{"compound": "In2Ga5As2Sb5", "space_group": "Cm", "method": "DFT-r2SCAN", "remark": "doubtful: it includes the strain energy of another functional's geometry", "formation energy [eV per atom]": -0.3}
{"compound": "corundum-type Ga2O3", "system": "+2% uniaxial strain along [0001], other dimensions held", "lab value": "unstrained Ga2O3 (α, corundum, R-3c): band gap 5.1 eV", "method": "DFT-r2SCAN", "theoretical band gap [eV]": 3.2}
{"compound": "tetragonal CsLiZnF4", "space_group": "P4/mmm, #123", "method": "DFT-r2SCAN", "mean electron effective mass [electron masses]": 0.55}
{"compound": "trigonal SrMnZnF6", "space_group": "P-31c, #163", "method": "PBE+U", "net magnetic moment [μB per atom]": 0.6}
{"compound": "In2GaSb3", "space_group": "P3m1", "system": "-3% uniaxial strain along [0001]", "method": "DFT (LDA)", "density of states within about 0.2 eV of the Fermi level [states/eV per atom]": 0.044}
{"compound": "Pt2Si", "space_group": "I4/mmm", "system": "+1% biaxial strain in the (001) plane, other dimensions held", "method": "DFT-PBE", "lowest optical phonon at the zone centre (negative if imaginary) [cm⁻¹]": 129.5}
{"compound": "trigonal Pb2MgF6", "space_group": "P-3m1, #164", "method": "DFT-PBE", "formation energy [eV per atom]": -2.7}
{"compound": "trigonal Ba2SrO3", "space_group": "P-3m1, #164", "method": "rigid-ion Morse (force field)", "lowest optical phonon at the zone centre (negative if imaginary) [cm⁻¹]": 80.53}
{"compound": "monoclinic ordered Mg0.5Zn0.5Se", "space_group": "Cm, #8", "system": "+1.6% biaxial strain in the (100) plane", "method": "DFT-PBEsol", "hole mass (harmonic mean over directions) [m_e]": 0.409, "energy relative to the unstrained cell [meV/atom]": 3.111, "mean in-plane stress, positive in tension [GPa]": 1.333}
{"compound": "hexagonal Na2LiSbO4", "space_group": "P-6m2, #187", "method": "SevenNet-0 (machine-learned potential)", "lowest optical phonon at the zone centre (negative if imaginary) [cm⁻¹]": 27.14}
{"compound": "orthorhombic SrTiO3", "space_group": "Amm2, #38", "system": "at 3 GPa", "lab value": "SrTiO3 (Pm-3m) at ambient pressure: smallest direct gap 3.85 eV (spectroscopic ellipsometry at room temperature)", "method": "HSEsol", "theoretical smallest direct gap [eV]": 3.603}
{"compound": "Zr2GeSiS2", "space_group": "P-4m2", "method": "DFT-PBEsol", "theoretical band gap [eV]": 0.0}
{"compound": "orthorhombic ordered In0.25Al0.75As0.75Sb0.25", "space_group": "Ima2, #46", "method": "DFT-PBEsol", "hole mass (harmonic mean over directions) [m_e]": 0.197}
{"compound": "orthorhombic Pb3ZrTi2O9", "space_group": "Pmm2, #25", "system": "-1.5% biaxial strain in the (010) plane", "method": "revPBE", "theoretical smallest direct gap [eV]": 2.287}
{"compound": "orthorhombic ordered Cs0.75Rb0.25F", "space_group": "Cmmm, #65", "system": "-1.5% uniaxial strain along [100]", "method": "DFT-PBE", "theoretical band gap [eV]": 5.2}
{"compound": "monoclinic ordered Ta0.125Nb0.875P", "space_group": "P2/m, #10", "method": "DFT-PBEsol", "formation energy [eV per atom]": -0.7}
{"compound": "NaLiS2", "space_group": "P63/mmc", "method": "PET-OMAD-S (machine-learned potential)", "bulk modulus [GPa]": 32}
{"compound": "NbCu", "space_group": "R-3m", "method": "DFT-r2SCAN", "density of states within about 0.2 eV of the Fermi level [states/eV per atom]": 0.821, "mean Fermi velocity [10⁵ m/s]": 5.670}
{"compound": "AgAl", "space_group": "P-6m2", "system": "+0.8% biaxial strain in the (0001) plane", "method": "EAM (force field)", "remark": "doubtful: it relaxed to a cell whose proportions differ from the given one's by over 8%", "energy relative to the unstrained cell [meV/atom]": 1.327, "mean in-plane stress, positive in tension [GPa]": 1.533}
{"compound": "antiperovskite Sc3InN", "space_group": "Pm-3m", "system": "-0.5% biaxial strain in the (001) plane", "method": "PET-OMat-S (machine-learned potential)", "energy relative to the unstrained cell [meV/atom]": 0.678, "mean in-plane stress, positive in tension [GPa]": -1.213}
{"compound": "monoclinic Sc2CoNbO6", "space_group": "C2/m, #12", "method": "DFT-PBE", "net magnetic moment [μB per atom]": 0.2}
{"compound": "In2Ga2NAs3", "space_group": "Pm", "method": "PET-OMat-S (machine-learned potential)", "formation energy [eV per atom]": -0.1}
{"compound": "tetragonal BiVO3", "space_group": "P4mm, #99", "system": "on the lattice of BiNiO3", "method": "DFT-PBE", "mean distance to the nearest neighbour [Å]": 1.974, "mean distance from the V site to its 5 nearest neighbours [Å]": 1.916}
{"compound": "trigonal ordered Cd0.5Zn0.5O", "space_group": "P3m1, #156", "system": "at 5 GPa", "method": "DFT (LDA)", "volume [Å³ per atom]": 13}
{"compound": "PdNi3Ge4", "space_group": "Pm", "method": "MACE-MPA-0 (machine-learned potential)", "volume [Å³ per atom]": 14}
{"compound": "alpha-quartz-type AlPO4", "system": "on the lattice of GaPO4", "method": "DFT-PBEsol", "mean distance to the nearest neighbour [Å]": 1.569, "mean distance from the Al site to its 4 nearest neighbours [Å]": 1.746}
{"compound": "monoclinic SnGe2O6", "space_group": "C2/c, #15", "system": "-0.5% biaxial strain in the (001) plane", "method": "rigid-ion Morse (force field)", "remark": "without LO-TO splitting", "highest zone-center phonon frequency [cm⁻¹]": 1027}
{"compound": "GaAl7N8", "space_group": "P3m1", "method": "mBJ", "mean electron effective mass [electron masses]": 0.37}
{"compound": "Nb2Ni3Ag", "space_group": "R-3m", "method": "DFT-PBE", "formation energy [eV per atom]": 0.1}
{"compound": "LaYNb2O8", "space_group": "C2", "method": "DFT-PBE", "remark": "doubtful", "mean electron effective mass [electron masses]": 1.47}
{"compound": "PbGeC2", "space_group": "P3m1", "method": "DFT-PBEsol", "lowest optical phonon at the zone centre (negative if imaginary) [cm⁻¹]": 51.36}
{"compound": "monoclinic ordered GeS0.25Se0.25Te0.5", "space_group": "Pm, #6", "system": "-3% biaxial strain in the (001) plane, other dimensions held", "method": "DFT (LDA)", "energy relative to the unstrained cell [meV/atom]": 16.88, "mean in-plane stress, positive in tension [GPa]": -3.899}